Computed values

At the r2SCAN level, AlInAg2Te4 (I-4, #82) shows a density of 5.56 g/cm3, an energy relative to the most stable decomposition products of 0 meV/atom and an atomisation energy per atom of 3.01 eV atom⁻¹.
According to r2SCAN, the (103) surface plane of Sn2AuPt5 (I4mm, #107) has a surface energy γ of 0.99 J m⁻².
According to effective-mass theory with HSE06 parameters and dopant level, GaP with 4×10¹⁴ cm⁻³ Mg at +0.43% strain has an impurity binding energy of 45.3 meV and an RMS radius of 2.49 nm.
At the VASP (PBEsol with hybrid band edges) level, CuI grown at 350 °C with anion share 0.81, incorporating 20% CuBr and 10^16.5 lithium atoms per cm³ shows a decimal logarithm of the hole number density per cubic centimetre of 18.93, an acceptor energy level of 0.167 eV and a log₁₀ of the concentration of compensating charges in cm⁻³ of 18.41.
At the DFT code (r2SCAN) level, La on 3-plane AlP on Si(110) shows an electron barrier Φe of 0.666 eV.
At the r2SCAN level, cubic beryllium nitride shows a density of 2.74 g/cm3, an energy relative to the most stable decomposition products of -1212 meV/atom and an atomisation energy per atom of 5.41 eV atom⁻¹. Measurements on it find a density of 2.71 g/cm³ (printed as specific gravity).
At the r2SCAN+rVV10 level, rock salt scandium antimonide shows an E_f of -1.13 eV atom⁻¹. Experiment gives it a formation enthalpy of -224 kJ/mol (298 K, direct synthesis calorimetry).
According to our DFT code (PBEsol), Si: silicon with 1 In and 2 Si added, in charge state +2, structure 990dc6 has an energy relative to the starting structure of -1.05 eV.